{"compound": "AgGaCl3Br", "space_group": "P1", "method": "PBEsol", "remark": "without LO-TO splitting", "ω_max(Γ) [cm^-1]": 353}
{"compound": "intermetallic Nb3Ir5", "space_group": "Amm2", "method": "r2SCAN", "remark": "without LO-TO splitting", "ω_max(Γ) [cm^-1]": 272}
{"compound": "double perovskite Rb2NaInF6", "method": "PBEsol", "remark": "without LO-TO splitting", "ω_max(Γ) [cm^-1]": 500}
{"compound": "8H-SiC", "experiment": "SiC (3-layer polytype, F-43m): highest zone-centre phonon = 795 cm⁻¹ (Raman)", "method": "PBEsol", "remark": "without LO-TO splitting", "ω_max(Γ) [cm^-1]": 941}
{"compound": "intermetallic YZrCu2", "space_group": "Fm-3m", "method": "rev-vdW-DF2", "remark": "without LO-TO splitting", "ω_max(Γ) [cm^-1]": 183}
{"compound": "indium aluminum nitride (In2AlN3)", "space_group": "P-3m1", "method": "PBEsol", "remark": "without LO-TO splitting", "ω_max(Γ) [cm^-1]": 604}
{"compound": "lead niobium oxide (PbNb2O6)", "space_group": "C2/m", "method": "PET-MAD-S 1.6 (machine-learned potential)", "remark": "without LO-TO splitting", "ω_max(Γ) [cm^-1]": 788}
{"compound": "intermetallic TiNbRu2", "space_group": "P4/mmm", "method": "PET-OMAD-S (machine-learned potential)", "remark": "without LO-TO splitting", "ω_max(Γ) [cm^-1]": 253}
{"compound": "Zn2SSe", "space_group": "P-4m2", "system": "+0.8% biaxial strain in the (001) plane", "method": "PBEsol", "remark": "without LO-TO splitting", "ω_max(Γ) [cm^-1]": 310}
{"compound": "HfSnSe2Te2", "space_group": "C2/m", "method": "PBEsol", "remark": "without LO-TO splitting", "ω_max(Γ) [cm^-1]": 194}
{"compound": "RbTaF6", "space_group": "Fm-3m", "system": "+3% uniaxial strain along [111], other dimensions held", "method": "r2SCAN", "remark": "without LO-TO splitting", "ω_max(Γ) [cm^-1]": 688}
{"compound": "Y2GeS", "space_group": "R-3m", "method": "LDA", "remark": "without LO-TO splitting", "ω_max(Γ) [cm^-1]": 269}
{"compound": "MgHg4STe4", "space_group": "I-4m2", "system": "-1.5% biaxial strain in the (001) plane", "method": "MACE-MPA-0 (machine-learned potential)", "remark": "without LO-TO splitting", "ω_max(Γ) [cm^-1]": 246}
{"compound": "cesium indium telluride (CsInTe2)", "space_group": "I-4m2", "method": "WC", "remark": "without LO-TO splitting", "ω_max(Γ) [cm^-1]": 184}
{"compound": "Ba3In2O5Se", "space_group": "P4/mmm", "method": "SevenNet-0 (machine-learned potential)", "remark": "without LO-TO splitting", "ω_max(Γ) [cm^-1]": 625}
{"compound": "In4AlSb5", "space_group": "R3m", "method": "PBEsol", "remark": "without LO-TO splitting", "ω_max(Γ) [cm^-1]": 303}
{"compound": "HfZrSi", "space_group": "P4/nmm", "system": "on the lattice of HfTiSi", "method": "r2SCAN", "remark": "without LO-TO splitting", "ω_max(Γ) [cm^-1]": 405}
{"compound": "CdIn2SiO6", "space_group": "R-3", "method": "r2SCAN", "remark": "without LO-TO splitting", "ω_max(Γ) [cm^-1]": 737}
{"compound": "silver gallium selenide (AgGaSe2)", "space_group": "R-3m", "system": "on the lattice of AgInSe2", "experiment": "unstrained AgGaSe2 (I-42d): highest zone-centre phonon = 252 cm⁻¹ (by infrared spectroscopy)", "method": "r2SCAN", "remark": "without LO-TO splitting", "ω_max(Γ) [cm^-1]": 182}
{"compound": "Ti3Pt3Ge2Si", "space_group": "P3m1", "method": "PBEsol", "remark": "without LO-TO splitting", "ω_max(Γ) [cm^-1]": 322}
{"compound": "Ca2HfZrSbP3", "space_group": "Pm", "system": "at 2 GPa", "method": "PET-MAD-S 1.6 (machine-learned potential)", "remark": "without LO-TO splitting", "ω_max(Γ) [cm^-1]": 323}
{"compound": "ordered Hf0.5Zr1.5In", "space_group": "P-3m1", "method": "r2SCAN", "remark": "without LO-TO splitting", "ω_max(Γ) [cm^-1]": 209}
{"compound": "CsCl-type CoSi", "space_group": "Pm-3m", "system": "+0.5% uniaxial strain along [001]", "experiment": "unstrained CoSi (B20 cubic, P213): highest zone-centre phonon = 423.4 cm⁻¹ (single crystal, 40 K, inelastic neutron scattering)", "method": "HSE12s", "remark": "without LO-TO splitting", "ω_max(Γ) [cm^-1]": 275}
{"compound": "scandium aluminum gallium silicide (Sc6AlGaSi4)", "space_group": "C2/m", "method": "PET-OMAD-S (machine-learned potential)", "remark": "without LO-TO splitting", "ω_max(Γ) [cm^-1]": 385}
{"compound": "beryllium thallium aluminum selenide (BeTlAlSe4)", "space_group": "I-4", "method": "PBEsol", "remark": "without LO-TO splitting", "ω_max(Γ) [cm^-1]": 487}
{"compound": "tetragonal WO3", "space_group": "P4/ncc", "system": "+1.5% uniaxial strain along [110]", "method": "PET-OMAD-S (machine-learned potential)", "remark": "without LO-TO splitting", "ω_max(Γ) [cm^-1]": 1039}
{"compound": "ZnAlBO4", "space_group": "I-4", "system": "at 12 GPa", "method": "r2SCAN", "remark": "without LO-TO splitting", "ω_max(Γ) [cm^-1]": 994}
{"compound": "CdGaSbSe", "space_group": "R3m", "system": "on the lattice of CdGaAsSe", "method": "PBEsol", "remark": "without LO-TO splitting", "ω_max(Γ) [cm^-1]": 261}
{"compound": "beta-MgAgSb", "space_group": "P4/nmm", "system": "+1.5% biaxial strain in the (100) plane", "method": "HSE06", "remark": "without LO-TO splitting", "ω_max(Γ) [cm^-1]": 197}
{"compound": "CdTlGaSe2Te2", "space_group": "C2", "method": "MACE-MPA-0 (machine-learned potential)", "remark": "without LO-TO splitting", "ω_max(Γ) [cm^-1]": 210}
{"compound": "intermetallic HfTaIn4", "space_group": "P4/mmm", "system": "+1% biaxial strain in the (001) plane", "method": "MACE-MPA-0 (machine-learned potential)", "remark": "without LO-TO splitting", "ω_max(Γ) [cm^-1]": 169}
{"compound": "intermetallic Pd3CuZn2", "space_group": "P4/mmm", "method": "HSE12s", "remark": "without LO-TO splitting", "ω_max(Γ) [cm^-1]": 200}